crystal & space group & case & functional & remark & result & measured \\
\hline
In$_{2}$Au & Fm$\bar{3}$m, no. 225 & +0.5% biaxial strain in the (110) plane & LDA & - & electronic DOS in a window of about ±0.2 eV centered on the Fermi energy 0.336 states/eV per atom; mean Fermi velocity ⟨v$_{F}$⟩ 11.94 10⁵ m/s; strain energy E$_{s}$ 0.195 meV atom⁻¹; average in-plane stress (tensile positive) 0.415 GPa & - \\
Sn$_{2}$Al$_{3}$CoY$_{3}$ & P$\bar{6}$2m, no. 189 & - & PBEsol & - & electronic DOS in a window of about ±0.2 eV centered on the Fermi energy 0.330 states/eV per atom; G$_{VRH}$ 60.87 GPa; VRH-averaged elastic modulus E 147.7 GPa; c$_{11}$ 144.2 GPa; c$_{12}$ 48.34 GPa; c$_{13}$ 56.43 GPa & - \\
L21 SnNi$_{2}$Zr & - & on the lattice of NbNi2Sn & LDA & - & electronic DOS in a window of about ±0.2 eV centered on the Fermi energy 0.548 states/eV per atom; mean Fermi velocity ⟨v$_{F}$⟩ 3.799 10⁵ m/s; maximum spin magnetic moment on a single atom 0.000 μB & - \\
ordered Mg$_{0.5}$Zn$_{0.5}$Au & P4/mmm, no. 123 & - & HISS+SOC & - & electronic DOS in a window of about ±0.2 eV centered on the Fermi energy 0.199 states/eV per atom & - \\
Ga$_{2}$Ni$_{2}$MgLa & P$\bar{3}$m1, no. 164 & at 9 GPa & HSEsol & - & electronic DOS in a window of about ±0.2 eV centered on the Fermi energy 0.426 states/eV per atom & - \\
Zr4NiCu & Cmmm & - & AM05 & - & electronic DOS in a window of about ±0.2 eV centered on the Fermi energy 0.792 states/eV per atom & - \\
KSrPdAg & Amm2 & - & HSE06 & - & electronic DOS in a window of about ±0.2 eV centered on the Fermi energy 0.249 states/eV per atom; mean Fermi velocity ⟨v$_{F}$⟩ 4.547 10⁵ m/s & - \\
rhombohedral trinickel carbide & - & +2% uniaxial strain along [11-20], other dimensions held & PBEsol & - & electronic DOS in a window of about ±0.2 eV centered on the Fermi energy 0.658 states/eV per atom; strain energy E$_{s}$ 3.548 meV atom⁻¹; uniaxial stress σ (positive in tension) 5.860 GPa & - \\
NbTa$_{3}$CN$_{3}$ & Pm, no. 6 & - & r²SCAN & - & electronic DOS in a window of about ±0.2 eV centered on the Fermi energy 0.411 states/eV per atom & - \\
AlB & R$\bar{3}$m, no. 166 & - & HSE03 & - & electronic DOS in a window of about ±0.2 eV centered on the Fermi energy 0.182 states/eV per atom; mean Fermi velocity ⟨v$_{F}$⟩ 13.87 10⁵ m/s & - \\
stannite-type copper manganese tin sulfide & - & +1.5% biaxial strain in the (110) plane & PBEsol & - & electronic DOS in a window of about ±0.2 eV centered on the Fermi energy 0.156 states/eV per atom; spin polarization near E$_{F}$ 26.54 %; maximum spin magnetic moment on a single atom 3.963 μB; strain energy E$_{s}$ 3.329 meV atom⁻¹; average in-plane stress (tensile positive) 1.809 GPa & unstrained Cu2MnSnS4 (I-42m): ordered moment = 4.28 μB (single crystal, for Mn, 2 K, single-crystal neutron diffraction) \\
Zr$_{3}$ScN & Pm$\bar{3}$m, no. 221 & - & PBEsol & - & electronic DOS in a window of about ±0.2 eV centered on the Fermi energy 0.940 states/eV per atom; Drude ħω_p (rms average over x, y and z) 3.721 eV; (ρλ)_avg over directions 12.20 10⁻¹⁶ Ω m² & - \\
CuPt$_{4}$Ta$_{3}$ & Pmmm, no. 47 & - & PBEsol & - & electronic DOS in a window of about ±0.2 eV centered on the Fermi energy 0.576 states/eV per atom; G$_{VRH}$ 102.7 GPa; VRH-averaged elastic modulus E 272.1 GPa; isotropic Poisson ratio (VRH) 0.325; polycrystalline longitudinal elastic wave velocity v$_{l}$ 4.593 km s⁻¹; aggregate shear-wave velocity V$_{S}$ 2.339 km s⁻¹ & - \\
Zn$_{4}$Li$_{5}$ & P$\bar{3}$m1, no. 164 & - & r²SCAN & - & electronic DOS in a window of about ±0.2 eV centered on the Fermi energy 0.321 states/eV per atom & - \\
Cu$_{5}$Cr & P4/mmm, no. 123 & on the lattice of CrNi5 & r²SCAN+rVV10 & - & electronic DOS in a window of about ±0.2 eV centered on the Fermi energy 0.488 states/eV per atom & - \\
Zr$_{2}$As & I4/mmm, no. 139 & -2% uniaxial strain along [001] & LDA & - & electronic DOS in a window of about ±0.2 eV centered on the Fermi energy 0.621 states/eV per atom & - \\
GaRh$_{2}$Ba & R$\bar{3}$m, no. 166 & - & LDA & - & electronic DOS in a window of about ±0.2 eV centered on the Fermi energy 0.712 states/eV per atom; mean Fermi velocity ⟨v$_{F}$⟩ 3.626 10⁵ m/s & - \\
RuZn3 & Pmmm & - & PBEsol & - & electronic DOS in a window of about ±0.2 eV centered on the Fermi energy 0.708 states/eV per atom; mean Fermi velocity ⟨v$_{F}$⟩ 3.990 10⁵ m/s; G$_{VRH}$ 27.68 GPa; VRH-averaged elastic modulus E 78.07 GPa; Drude ħω_p (rms average over x, y and z) 5.660 eV; (ρλ)_avg over directions 8.406 10⁻¹⁶ Ω m² & - \\
ordered Hf$_{2}$In$_{0.5}$Al$_{0.5}$ & P$\bar{6}$m2, no. 187 & - & HSE06 & - & electronic DOS in a window of about ±0.2 eV centered on the Fermi energy 0.758 states/eV per atom; G$_{VRH}$ 58.57 GPa; VRH-averaged elastic modulus E 150.1 GPa; c$_{11}$ 196.7 GPa; c$_{12}$ 111.7 GPa; c$_{13}$ 48.65 GPa & - \\
PdMo & Pmma, no. 51 & - & r²SCAN+rVV10 & - & electronic DOS in a window of about ±0.2 eV centered on the Fermi energy 0.757 states/eV per atom; mean Fermi velocity ⟨v$_{F}$⟩ 3.861 10⁵ m/s & - \\
SnInCu & P4$_{2}$/mmc, no. 131 & - & HISS & - & electronic DOS in a window of about ±0.2 eV centered on the Fermi energy 0.336 states/eV per atom & - \\
Ti2ZnGe3 & Amm2 & +2% biaxial strain in the (100) plane & HSE12s & - & electronic DOS in a window of about ±0.2 eV centered on the Fermi energy 0.394 states/eV per atom; strain energy E$_{s}$ 8.131 meV atom⁻¹; average in-plane stress (tensile positive) 4.000 GPa & - \\
Ni$_{2}$Ta$_{5}$ & I4/mmm, no. 139 & - & HSE06 & - & electronic DOS in a window of about ±0.2 eV centered on the Fermi energy 0.736 states/eV per atom & - \\
Nb$_{3}$Se & Pm$\bar{3}$n, no. 223 & - & LDA & - & electronic DOS in a window of about ±0.2 eV centered on the Fermi energy 0.614 states/eV per atom & - \\
aluminium antimonide (AlSb) & P6$_{3}$/mmc, no. 194 & - & PBEsol & doubtful & electronic DOS in a window of about ±0.2 eV centered on the Fermi energy 0.358 states/eV per atom & - \\
Al$_{4}$Mo$_{2}$Sc & I4/mmm, no. 139 & - & r²SCAN & - & electronic DOS in a window of about ±0.2 eV centered on the Fermi energy 0.458 states/eV per atom & - \\
In$_{2}$Pd$_{4}$Mg$_{3}$ & P$\bar{3}$m1, no. 164 & - & HSE06 & - & electronic DOS in a window of about ±0.2 eV centered on the Fermi energy 0.293 states/eV per atom & - \\
SnAuLa & P6$_{3}$mc, no. 186 & +2% biaxial strain in the (0001) plane & OFR2 & doubtful: the average over energy may be far from the value at the Fermi level itself, and can even change the other way & electronic DOS in a window of about ±0.2 eV centered on the Fermi energy 0.213 states/eV per atom & - \\
Sn5GeSi3C & Cm & -3% biaxial strain in the (001) plane & SOGGA & - & electronic DOS in a window of about ±0.2 eV centered on the Fermi energy 0.077 states/eV per atom; strain energy E$_{s}$ 16.37 meV atom⁻¹; average in-plane stress (tensile positive) -3.615 GPa & - \\
ZrHf$_{2}$Se$_{4}$Te$_{2}$ & P3m1, no. 156 & - & rVV10 & - & electronic DOS in a window of about ±0.2 eV centered on the Fermi energy 0.218 states/eV per atom; G$_{VRH}$ 20.05 GPa; VRH-averaged elastic modulus E 49.81 GPa; c$_{11}$ 88.29 GPa; c$_{12}$ 18.72 GPa; c$_{13}$ 12.93 GPa & - \\
Nb4Ti3Mo2 & P-3m1 & on the lattice of Nb4W3Mo2 & LAK & - & electronic DOS in a window of about ±0.2 eV centered on the Fermi energy 1.305 states/eV per atom & - \\
GaAg$_{2}$Ca$_{3}$ & Cmmm, no. 65 & - & WC & - & electronic DOS in a window of about ±0.2 eV centered on the Fermi energy 0.552 states/eV per atom & - \\